{"compound": "Al4GeO8", "space_group": "C2/m", "system": "(001) surface, 15.2 Å film", "method": "r2SCAN", "ionisation energy [eV]": 6.9}
{"compound": "SnGe10Si", "space_group": "No. 6", "system": "neutral Ge_i defect, 24-atom host supercell", "method": "GFN1-xTB (tight binding)", "DOS within ~0.4 eV of EF [states/eV per atom]": 0.169}
{"compound": "SnTaSe4", "space_group": "No. 164", "system": "Nb_Ta defect, 25% Nb doping", "method": "r2SCAN", "remark": "doubtful", "DOS within ~0.4 eV of EF [states/eV per atom]": 0.502}
{"compound": "SiO2 (silica)", "space_group": "No. 82", "system": "(110) face, 12.5 Å thick", "method": "HSE06@PBE", "computed band-gap energy [eV]": 5.5, "experiment": "bulk SiO2 (phase not stated): band gap = 9.0 eV (indirect)"}
{"compound": "Ag2Li", "space_group": "No. 10", "system": "(001) face, 13.5 Å thick", "method": "PBE+D3", "γ_surf [J m-2]": 1.2}
{"compound": "skippenite (Bi2Se2Te)", "space_group": "No. 166", "system": "two-dimensional (2D) nanosheet, 1L", "method": "PET-OMat-S+D3(BJ) (machine-learned potential)", "cleaving energy [J m-2]": 0.3}
{"compound": "SnTiBa2O6", "space_group": "No. 225", "method": "LDA", "modulus of rigidity (Hill average) [GPa]": 112.0, "Young's modulus E in the Hill approximation [GPa]": 278.4, "enthalpy of mixing ΔH_mix from the Pm-3m end members BaSnO3 and BaTiO3 [meV atom⁻¹]": -8.783, "νH": 0.243, "longitudinal sound velocity vl (polycrystalline) [km/s]": 6.911, "transverse elastic wave velocity in the polycrystal [km/s]": 4.027}
{"compound": "InAs", "space_group": "Imm2", "system": "neutral In vacancy, under +2.25% of biaxial strain in the (110) plane, 32-atom cell, As-rich", "method": "PET-OMat-S (machine-learned potential)", "formation energy [eV]": 2.8}
{"compound": "cubic lithium sulfide", "system": "(111) face, 6.6 Å thick", "method": "PBEsol", "γ_surf [J m-2]": 0.4}
{"compound": "Sn2Ge3SiN8", "space_group": "No. 8", "system": "neutral Vac_N defect (site 3 of 6), 28-atom host supercell", "method": "PBEsol", "mean radial shift ⟨Δr⟩ of the defect's first neighbours (negative if inward) [Å]": 0.057, "maximum change in position of a host atom [Å]": 0.233}
{"compound": "Ti2NiCoO6", "space_group": "No. 146", "method": "BLYP", "remark": "not the ground state", "computed band-gap energy [eV]": 0.3}
{"compound": "Ga2InAs3", "space_group": "No. 36", "system": "(110) face, 8.0 Å thick", "method": "PBE", "electron affinity [eV]": 3.8}
{"compound": "cubic strontium fluoride", "space_group": "No. 225", "system": "(110) face, 8.2 Å thick", "method": "HSE06@PBE", "computed band-gap energy [eV]": 7.5}
{"compound": "WNbVTaO8", "space_group": "No. 44", "method": "PBEsol", "atomic volume [A^3/atom]": 11}
{"compound": "HfZr2TiO8", "space_group": "I-4", "method": "CHGNet 0.3.0+D3(BJ) (machine-learned potential)", "atomic volume [A^3/atom]": 11}
{"compound": "TaTiSi4", "space_group": "No. 22", "system": "neutral Vac_Ta defect, 48-site supercell, all Δμ = 0 relative to the elemental phases", "method": "SevenNet-l3i5 (machine-learned potential)", "formation energy [eV]": 3.1}
{"compound": "ZnMg7O8", "space_group": "No. 65", "system": "neutral Zn_Mg defect (site 4 of 4), 64-atom host supercell", "method": "RPBE", "computed widest band gap in the vicinity of the Fermi level [eV]": 3.688, "computed HOMO-LUMO energy gap ΔEHL [eV]": 3.688}
{"compound": "Sb2SeTe2", "space_group": "No. 160", "system": "two-dimensional (2D) nanosheet, 2 monolayers", "method": "PBE+D3(BJ)", "computed band-gap energy [eV]": 0.4, "experiment": "bulk Sb2SeTe2 (alloy, R-3m): band gap = 0.24 eV (300 K, infrared transmission)"}
{"compound": "Li4La2TlIn", "space_group": "R-3m", "system": "Zn substituting for Tl, 1 in 4", "method": "PBE", "DOS within ~0.4 eV of EF [states/eV per atom]": 0.460}
{"compound": "SnPbSTe", "space_group": "No. 160", "method": "HSE06", "remark": "doubtful: the step to a band edge, which was taken from another method's bands, may not hold here", "computed band-gap energy [eV]": 0.6}
{"compound": "alpha-tantalum hemicarbide", "system": "neutral Vac_C defect, 27-atom host supercell", "method": "PBEsol", "DOS within ~0.4 eV of EF [states/eV per atom]": 0.408}
{"compound": "TiVRuC", "space_group": "P-3m1", "system": "Ir substituting for Ru, 12.5% Ir", "method": "PBEsol", "a [Å]": 2.886, "length of lattice vector c [Å]": 12.97, "mean distance between the dopant and its 12 nearest neighbours [Å]": 2.773, "volumetric strain based on volume per atom [%]": 0.125}
{"compound": "NiCu6", "space_group": "C2/m", "method": "r2SCAN", "atomic volume [A^3/atom]": 11}
{"compound": "hcp zinc", "system": "(10-10) face, 9.2 Å thick", "method": "PBE", "work function φ [eV]": 4.2, "experiment": "Zn (P63/mmc): work function = 4.31 eV (293 K, photoelectric threshold)"}